DFT results

ZnCd2HgSe4 (Pmm2) was studied in PET-OMAD-S+D3(BJ) (machine-learned potential), where its shear modulus (Hill average) equals 16.16 GPa, its Young's modulus (Hill average) equals 44.38 GPa, its Poisson's ratio (Hill average) equals 0.373, its longitudinal speed of sound in a polycrystal equals 3.511 km/s, its transverse speed of sound in a polycrystal equals 1.580 km/s and its elastic Debye temperature equals 179.4 K.
LiBaSb (#194) was studied in r²SCAN, where its lattice constant a equals 4.923 Å, its lattice constant c equals 9.187 Å, its density equals 4.583 g/cm³ and its mean distance to the nearest neighbour equals 3.113 Å. When LiBaSb (P63/mmc) is measured, a = 4.898, c = 9.014 Å (293 K, diffraction).
Within MACE-MPA-0+D3(BJ) (machine-learned potential), K₄SiGeAs₄ (#23) is found to have a volume of 29.3 Å³ per atom.
body-centered cubic potassium was studied in HISS, where its calculated band gap equals 0.00 eV. As measured, K (Im-3m) has a band gap of 0 eV (a metal, no gap).
Pt₅CdP (#123) was studied in HSE06, where its density of states within about 0.2 eV of the Fermi level equals 0.317 states/eV per atom.
YCo₂BSi (#107) was studied in HSE06, where its volume equals 12.7 Å³ per atom.
Within PET-MAD-S 1.6 (machine-learned potential), TiTaWMo (#47) is found to have a bulk modulus of 181 GPa.
Within r²SCAN, Sc₃In₂YN₆ (#164) is found to have a volume of 12.3 Å³ per atom.
TaIrSi (#216) was studied in PBEsol, where its Poisson's ratio (Hill average) equals 0.328, its longitudinal speed of sound in a polycrystal equals 5.169 km/s, its transverse speed of sound in a polycrystal equals 2.616 km/s and its elastic Debye temperature equals 339.1 K.
CaCdAsH (#186) (under uniaxial strain of +0.5% in the [112̄0] direction) was studied in GAM (remark: without LO-TO splitting), where its highest zone-center phonon equals 1201 cm⁻¹.
Within r²SCAN, Ga₃AlSbAs₃ (#156) is found to have a density of 4.984 g/cm³, a mean distance to the nearest neighbour of 2.483 Å, a lattice constant a of 4.080 Å, a lattice constant c of 13.46 Å and a mean distance from the Sb site to its 4 nearest neighbours of 2.587 Å.
Rb2K2BeAsP (R3m) (-3% uniaxial strain along [11-20], other dimensions held) was studied in r²SCAN, where its static dielectric constant equals 7.5.
Within PBEsol, LaCd (#63) is found to have a density of states within about 0.2 eV of the Fermi level of 1.001 states/eV per atom, a mean Fermi velocity of 3.425 10⁵ m/s, a shear modulus (Hill average) of 16.69 GPa, a Young's modulus (Hill average) of 43.85 GPa, a Drude plasma energy (mean over directions) of 4.068 eV and a resistivity times mean free path, ρλ (mean over directions) of 14.08 10⁻¹⁶ Ω m².
Within PBEsol, Ca₂Pt₃Ag (#166) is found to have a bulk modulus of 128 GPa.
Ag₂AlAsS₄ (#1) ((001)-plane biaxial strain: +2.4%) was studied in HISS (remark: doubtful: the cells may differ in a second way, such as a distortion that only some of them made, so their differences needn't come from the stated change), where its calculated smallest direct gap equals 3.380 eV, its energy relative to the unstrained cell equals -1.344 meV/atom and its mean in-plane stress, positive in tension equals 0.082 GPa.
Zr₂HfNbSe₈ (#12) was studied in r²SCAN, where its density of states within about 0.4 eV of the Fermi level equals 0.338 states/eV per atom.